Calculated properties

PBE gives a sheet of rhombohedral In2SeS [R3m, No. 160] (4 layers) (remark: doubtful) an ionization energy of 5.91 eV.
In the lab, LiNbO3 (hexagonal, R3c) shows a formation enthalpy of -1365.2 kJ/mol (298 K). PBE gives ilmenite-type LiNbO3 [R-3, No. 148] (remark: doubtful: it includes the strain energy of another functional's geometry) a formation energy of -2.57 eV atom⁻¹.
PBE+D3(BJ) gives a sheet of HfSSe [P3m1] (2 layers) a cleavage energy Ecl of 0.43 J/m2.
PET-OMAD-S+D3(BJ) (machine-learned potential) gives trigonal Cd2HgZn3Se3Te3 [P31m, No. 157] a V/N of 27.1 A^3/atom.
r2SCAN gives orthorhombic ZrSi2(001) surface [Cmcm, No. 63] (3.7 Å film) a density of states N(E) averaged over approximately EF ± 0.2 eV of 0.476 states/eV per atom.
SCAN gives dhcp Al(0001) surface [P63/mmc, No. 194] (11.8 Å film) (remark: doubtful) a density of states N(E) averaged over approximately EF ± 0.2 eV of 0.461 states/eV per atom.
r2SCAN predicts that tetragonal CuBiOTe(100) surface [P4/nmm, No. 129] (4.0 Å film) (remark: doubtful: it includes the strain energy of another functional's geometry) has a surface energy of 0.34 J/m2.
PBEsol predicts that monoclinic Ga6N5P [Cm, No. 8] has a polycrystalline shear modulus in the Voigt-Reuss-Hill approximation of 87.05 GPa, a modulus of elasticity (Hill average) of 220.6 GPa, a ν_VRH of 0.267 and a Vickers hardness HV from an empirical formula of 13.14 GPa.
As measured, TiCd (P4/nmm) has a volume of 18.88 Å³/atom (diffraction). PBEsol gives tetragonal TiCd [P4/nmm, No. 129] a V/N of 18.2 A^3/atom.
PBEsol gives hexagonal TaW2C3 [P-6m2, No. 187] a second-order elastic constant C33 of 919.7 GPa, a second-order elastic constant C44 of 234.7 GPa, a ν_VRH of 0.234, a longitudinal wave velocity of the polycrystalline aggregate of 6.760 km/s, a polycrystalline transverse sound velocity of 3.986 km/s and a Debye temperature derived from elastic moduli of 598.5 K.
PBEsol gives the (001) surface of NiCoB2 [P21/m] (16.0 Å film) a density of states N(E) averaged over approximately EF ± 0.2 eV of 0.484 states/eV per atom.
PET-OMat-S+D3(BJ) (machine-learned potential) gives tetragonal K5Sr2As3 [I4/mmm, No. 139] a second-order elastic constant C44 of 11.86 GPa.
PBE+D3(BJ) predicts that a sheet of monoclinic Hf2ZrSe6 [C2/m, No. 12] (2 layers) has an ionization energy of 5.44 eV.
Experiment gives NaBiS2 (alloy, Fm-3m) a band gap of 1.4 eV (nanostructure, optical absorption). HSE06 predicts that rhombohedral NaBiS2(11-20) surface [R-3m, No. 166] (4.0 Å film) has a theoretical energy gap of 3.09 eV.
r2SCAN predicts that the (010) surface of W2C [Pbcn] (12.1 Å film) has a density of states N(E) averaged over approximately EF ± 0.2 eV of 0.498 states/eV per atom.
LDA gives a neutral vacant magnesium site (site 3 of 3) in monoclinic Mg5ZnO6 [C2/m, No. 12] (24-atom cell, from the pure elements) (remark: doubtful: it includes the strain energy of another functional's geometry) an E_f of 8.44 eV.